GGA-PBEsol predicts that HfSe4 in P4/mcc has an elastic tensor component C33 of 102.0 GPa, an elastic tensor component C44 of 22.93 GPa, a Γ-point frequency of the computational cell's topmost phonon branch of 234.0 cm-1, a Poisson's ratio (Voigt–Reuss–Hill average) of 0.154, a polycrystalline P-wave velocity of 3.454 km s⁻¹ and a speed of sound (shear waves, polycrystal) of 2.209 km s⁻¹. r2SCAN+D3(BJ) predicts that Cu2MoBr6 in R-3 has an enthalpy of formation of -0.71 eV/atom. PBE0-1/3 predicts that Tl2TiFCl4 in P4/mmm has a computed max. energy gap near E_F of 3.900 eV, a computed energy gap between occupied and unoccupied states of 3.900 eV and a maximum site-projected spin moment of 0.767 μ_B. HSE06 predicts that the (110) surface of Sc5ZrIn4 in P4/mmm (t_film = 7.0 Å) has a vacuum work function of 3.86 eV. HSE06 predicts that Sn substituting for V in Zn3V2O8 in Cmce (1 in 4) has a computed max. energy gap near E_F of 3.441 eV, a computed energy gap between occupied and unoccupied states of 0.455 eV, a M_tot per cell of 1 μ_B and a maximum site-projected spin moment of 0.323 μ_B. Experimentally, undoped Zn3V2O8 (Cmce) has a band gap of 2.96 eV (powder, UV-vis absorption edge with integrating sphere). rev-vdW-DF2 predicts that SrCu4Sn2 in I4/mcm has a computed band-gap energy of 0.00 eV. SevenNet-0+D3(BJ) (machine-learned potential) gives Bi2Se3 in Cm an elastic tensor component C44 of 14.34 GPa and a Poisson's ratio (Voigt–Reuss–Hill average) of 0.351. GAM gives neutral antisite phosphorus on the indium sublattice (P_In) (next to 4 As) in In2Ga5P2As5 in Imm2 (relative to the pure elements, supercell of 28 atoms) (remark: doubtful: it includes the strain energy of another functional's geometry) a formation energy E_f of 1.65 eV. GGA-PBEsol gives the (001) surface of ScHfZr2 in Pnma (t_film = 19.2 Å) a specific surface energy of 1.93 J/m2. HSE12 predicts that LaTiPO in P4/nmm has an electronic DOS in a window of about ±0.4 eV centered on the Fermi energy of 0.300 states/eV per atom. SCAN+rVV10 gives BaSrPtO3 in C2/m a computed min. direct gap of 1.272 eV. HSE06 gives CdZn2Te3 in Imm2 an atomic volume of 31.0 Å^3/atom. GGA-PBEsol predicts that the (100) surface of MgVGe in P4/nmm (t_film = 7.6 Å) has a vacuum work function of 4.28 eV. MS2 predicts that Ra4TeSH4 in Cmmm has a conduction-band effective mass of 0.40 m_e. r²SCAN predicts that the neutral silver vacancy (V_Ag) in Sc4Pd2AgGa in R-3m (relative to the pure elements, supercell of 32 atoms) has a formation energy E_f of 0.91 eV. LDA gives BaCo2Ge2 in I4/mmm an electronic DOS in a window of about ±0.2 eV centered on the Fermi energy of 0.391 states/eV per atom. HISS predicts that the (11-20) surface of Sc4Ag2ZnGa in R-3m (4.7 Å film) has a vacuum work function of 3.74 eV. HSE06 predicts that a substitutional strontium impurity at the cesium site (Sr_Cs) (19-fold site) in Cs2NaGaF6 in R-3m (1 out of 8) (remark: doubtful: two programs disagree under PBEsol) has a maximum site-projected spin moment of 0.223 μ_B. GGA-PBEsol gives the (110) surface of RhPt2Al3 in P4/mmm (t_film = 8.2 Å) a specific surface energy of 1.58 J/m2. r2SCAN+rVV10 gives a substitutional fluorine impurity at the sulfur site (F_S) (site 7 of 7) in W3ReS7Se in P3m1 (1 out of 21) an electronic DOS in a window of about ±0.4 eV centered on the Fermi energy of 0.298 states/eV per atom. LDA gives a sheet of InSe2 a valence band maximum below the vacuum level of 5.64 eV. r²SCAN gives the (11-20) surface of RuCoNi2 in P-6m2 (6.4 Å film) a total magnetic moment per atom of 1.12 μB per atom. GGA-PBEsol predicts that CoCuAl in P3m1 has an electronic DOS in a window of about ±0.4 eV centered on the Fermi energy of 0.855 states/eV per atom, a near-E_F spin polarization of -34.61 %, an arithmetic mean of the Voigt and Reuss shear moduli of 59.57 GPa, an E_Hill of 157.9 GPa, an elastic tensor component C11 of 245.6 GPa and an elastic tensor component C12 of 115.7 GPa. GGA-PBEsol gives Co3Cu in P-6m2 an a-axis length of 2.459 Å and a lattice constant c of 16.21 Å. HSE12s predicts that HfTiTe6 in P1 has a computed band-gap energy of 0.00 eV. r²SCAN gives the neutral potassium vacancy (V_K) in KCuH2 in C2/m (relative to the pure elements, supercell of 32 atoms) a formation energy E_f of 1.85 eV. r²SCAN gives the (100) surface of Ta3Mo in P21/m (t_film = 10.6 Å) a specific surface energy of 3.05 J/m2. HSE06 predicts that a substitutional nitrogen impurity at the oxygen site (N_O) (next to 2 Ta) in Ba2FeTaO6 in P4/mmm (1 out of 24) (remark: not the ground state) has an electronic DOS in a window of about ±0.4 eV centered on the Fermi energy of 0.037 states/eV per atom, a near-E_F spin polarization of 84.79 % and a maximum site-projected spin moment of 4.076 μ_B. BLYP gives Sc3HfTi4N8 in C2/m an electronic DOS in a window of about ±0.4 eV centered on the Fermi energy of 0.367 states/eV per atom. HSE06 gives the (100) surface of NbW2Mo4 in I4mm (t_film = 4.7 Å) (remark: doubtful: it includes the strain energy of another functional's geometry) a specific surface energy of 3.95 J/m2. HSE06 gives Cd substituting for Mg (next to 9 Mg and 3 Zr) in Mg3Zr2 in R-3m (3.7% Cd) an electronic DOS in a window of about ±0.4 eV centered on the Fermi energy of 0.525 states/eV per atom. GGA-PBEsol predicts that the (100) surface of WPd3 in Pmmn (t_film = 4.5 Å) has a specific surface energy of 2.04 J/m2.